Calculated properties

ε-InSe in P6̄m2, no. 187, ε_biax = +2% in the (0001) plane
functional: CHGNet 0.3.0+D3(BJ) (machine-learned potential)
mean atomic volume: 30 Å3/atom

Mg2SnSiO6 in R3
functional: r2SCAN+rVV10
mean atomic volume: 10 Å3/atom

tetragonal SnPb₄SeTe₄ in P4mm, no. 99
functional: rev-vdW-DF2
mean atomic volume: 31 Å3/atom

orthorhombic CsO in Immm, no. 71, pressure: 4 GPa
functional: DFT (LDA)
mean atomic volume: 22 Å3/atom
experimental value: CsO (Immm) at ambient pressure: volume = 26.11 Å³/atom (diffraction)

tetragonal ordered AlP₀.₅Sb₀.₅ in P4̄m2, no. 115
functional: DFT (PBE)
mean atomic volume: 25 Å3/atom

orthorhombic Ni₄Pd₂PtFe in Pmm2, no. 25
functional: PET-OMat-S (machine-learned potential)
mean atomic volume: 13 Å3/atom

Hf3ZrO8 in Pmm2, +0.5% uniaxial strain along [001]
functional: PET-MAD-S 1.6 (machine-learned potential)
mean atomic volume: 11 Å3/atom

tetragonal HfWCN in P4/mmm, no. 123
functional: MS2
mean atomic volume: 11 Å3/atom

tetragonal Ti₂HfO₆ in I4/mmm, no. 139
functional: MACE-MPA-0 (machine-learned potential)
mean atomic volume: 10 Å3/atom

TiAuCu2 in P4/mmm, -1% biaxial strain in the (001) plane
functional: MACE-MPA-0 (machine-learned potential)
mean atomic volume: 15 Å3/atom

Sn5S2Se3 in R-3m, -3% uniaxial strain along [100]
functional: CHGNet 0.3.0 (machine-learned potential)
mean atomic volume: 27 Å3/atom

Janus SnSSe in P3m1, no. 156
functional: optB88-vdW
mean atomic volume: 25 Å3/atom

tetragonal TaNa₄O₄ in I4/m, no. 87
functional: DFT (PBE)
mean atomic volume: 16 Å3/atom

hexagonal Mo₃NbN₄ in P6̄m2, no. 187, ε_biax = -1% in the (101̄0) plane
functional: PET-OMat-S (machine-learned potential)
mean atomic volume: 10 Å3/atom

TaNbN in P3m1
functional: DFT (PBEsol)
mean atomic volume: 13 Å3/atom

orthorhombic Pb₃SSe₂ in Immm, no. 71, ε_biax = -1.2% in the (001) plane
functional: DFT (PBE)
mean atomic volume: 29 Å3/atom

monoclinic Mn₂OS in P2₁/m, no. 11
functional: SevenNet-l3i5 (machine-learned potential)
remark: doubtful: it relaxed to a cell whose proportions differ from the given one's by over 8%
mean atomic volume: 16 Å3/atom

monoclinic InGaO₃ in C2/m, no. 12, pressure: 8 GPa
functional: DFT (PBE)
mean atomic volume: 12 Å3/atom
experimental value: InGaO3 (P63/mmc) at ambient pressure: volume = 11.42 Å³/atom (diffraction)

orthorhombic AlCuH₄ in Cmmm, no. 65
functional: DFT (LDA)
mean atomic volume: 8 Å3/atom

Zr2TaNbSi4 in P2/m
functional: PET-OMAD-S (machine-learned potential)
mean atomic volume: 18 Å3/atom

orthorhombic ordered W₀.₆Mo₀.₄ in Fmmm, no. 69, ε_biax = -2% in the (001) plane
functional: PET-MAD-S 1.6 (machine-learned potential)
mean atomic volume: 15 Å3/atom

hexagonal RuHfN₂ in P6̄m2, no. 187
functional: PET-OMAD-S (machine-learned potential)
mean atomic volume: 11 Å3/atom

monoclinic ordered InSe₀.₅S₀.₅ in Pm, no. 6
functional: r2SCAN+D3(BJ)
mean atomic volume: 28 Å3/atom

trigonal ordered In₀.₂₅Ga₀.₇₅Se₀.₇₅S₀.₂₅ in P3m1, no. 156, +0.5% axial strain in the [0001] direction
functional: r2SCAN+rVV10
mean atomic volume: 25 Å3/atom